Computed values

Bi2Y in Cmce was studied in PET-MAD-S 1.6 (machine-learned potential), where its shear modulus (Hill average) equals 24.03 GPa and its Young's modulus (Hill average) equals 62.98 GPa.
beta-PbF2 was studied in PBEsol (remark: doubtful), where its hole mass (harmonic mean over directions) equals 4.787 m_e.
Within PBE, Fe4YLu in F-43m is found to have a net moment of 1.0 μB per atom.
GaInPSb in I-4m2 was studied in PBEsol+D3, where its energy of formation equals -0.1 eV per atom.
Within PBE, ordered Ge0.75Si0.25 in R3m (-1% isotropic strain within the (10-10) plane) is found to have a lowest optical phonon at the zone centre (negative if imaginary) of 65.28 cm⁻¹.
Pb6SSe3Te2 in Pm was studied in PBE (remark: doubtful: it includes the strain energy of another functional's geometry), where its energy of formation equals -0.5 eV per atom.
Cu3Ba2O4Cl2 in I4/mmm (applied [001]–[100] shear of +1.5%) was studied in PBEsol, where its density of states within about 0.4 eV of the Fermi level equals 0.294 states/eV per atom, its energy relative to the unstrained cell equals 0.126 meV/atom and its shear stress equals 0.215 GPa.
FeMo2 in Fmmm was studied in PBE, where its volume equals 14 Å³ per atom.
A 2D sheet of Sb2Te2Se was studied in PBE+D3(BJ), where its computed band gap equals 1.0 eV.
In2GeSiO7 in Cm was studied in GW (G0W0@PBE), where its computed smallest direct gap equals 3.998 eV.
Within r2SCAN, MnS2 in Pnnm (uniaxially strained by +1.5% along [100]) is found to have a largest spin moment on one atom of 1.484 μB. When unstrained MnS2 (Pa-3) is measured, the ordered moment is 5 μB (for Mn, 4.2 K).
HfO2 in Pca21 (at 8 gigapascals) was studied in MACE-MPA-0 (machine-learned potential), where its volume equals 11 Å³ per atom. In the lab, HfO2 (P21/c) at ambient pressure shows a volume of 11.53 Å³/atom (diffraction).
Within PBE, Co6MgAs3P in P-6m2 is found to have a largest spin moment on one atom of 0.000 μB.
AlPt in P3m1 was studied in optB86b-vdW, where its density of states within about 0.2 eV of the Fermi level equals 0.388 states/eV per atom.
Within CHGNet 0.3.0 (machine-learned potential), MgS in P63mc is found to have a lowest optical phonon at the zone centre (negative if imaginary) of 41.26 cm⁻¹.
PtCo in Pm-3m was studied in PBEsol (remark: without LO-TO splitting), where its top optical phonon equals 209 cm⁻¹.
Within HSE06, AlB3N4 in Amm2 (at 2 gigapascals) is found to have a computed smallest direct gap of 4.123 eV.
Au3AgS2 in C2/m was studied in r2SCAN (remark: doubtful: it includes the strain energy of another functional's geometry), where its energy of formation equals 0.0 eV per atom.
Within r2SCAN, a 2D sheet of Pt2SnS2Te3Se (uniaxial strain of -2.4% parallel to the shortest primitive vector) (remark: doubtful) is found to have an ionization potential of 5.4 eV.
LiBGeO4 in I-4 (applied [110]–[001] shear of +3%) was studied in HSE06@PBE, where its computed smallest direct gap equals 6.684 eV.
zincblende MgTe was studied in BLYP (remark: without LO-TO splitting), where its top optical phonon equals 232 cm⁻¹. In experiments on MgTe (phase not stated), the zone-centre TO phonon is 235 cm⁻¹ (300 K, Raman spectroscopy).
TaSnSe4 in P2/m was studied in LDA, where its density of states at the Fermi level equals 0.501 states/eV per atom.
GaIn2BP4 in Pm was studied in LDA (remark: doubtful: it includes the strain energy of another functional's geometry), where its energy of formation equals -0.1 eV per atom.
Within PBEsol+D3(BJ)-ATM, CuAl in P-6m2 (+2.4% isotropic strain within the (0001) plane) is found to have a lowest optical phonon at the zone centre (negative if imaginary) of 190.0 cm⁻¹.
Fe2CoPt in Pmmm (on the lattice of Fe2CoNi) was studied in LDA, where its net moment equals 1.2 μB per atom.
Within SevenNet-l3i5 (machine-learned potential), WMoO6 in P4mm is found to have a volume of 15 Å³ per atom.
Cd6S5Te in P3m1 (-2.25% equibiaxial strain in (0001), other strain components zero) was studied in PBEsol, where its energy relative to the unstrained cell equals 12.53 meV/atom and its mean in-plane stress, positive in tension equals -3.223 GPa.
WMo3Se8 in P-6m2 (+1% biaxial strain in the (0001) plane) was studied in rev-vdW-DF2, where its computed smallest direct gap equals 1.215 eV.
Within CHGNet 0.3.0 (machine-learned potential), SnGe3Si2N8 in Pm (-0.8% isotropic strain within the (001) plane) is found to have an energy relative to the unstrained cell of 1.123 meV/atom and a mean in-plane stress, positive in tension of -1.736 GPa.
Within MACE-MPA-0 (machine-learned potential), Cu4MgO5 in R-3m is found to have a lowest optical phonon at the zone centre (negative if imaginary) of -166.0 cm⁻¹.
Within PBE+D3, Na4PNBr2 in P3m1 (at the lattice parameters of Na4PNCl2) is found to have a computed band gap of 0.0 eV.
Within r²SCAN+rVV10, Sb4SeTe5 in R-3m (remark: doubtful: it includes the strain energy of another functional's geometry) is found to have an energy of formation of -0.2 eV per atom.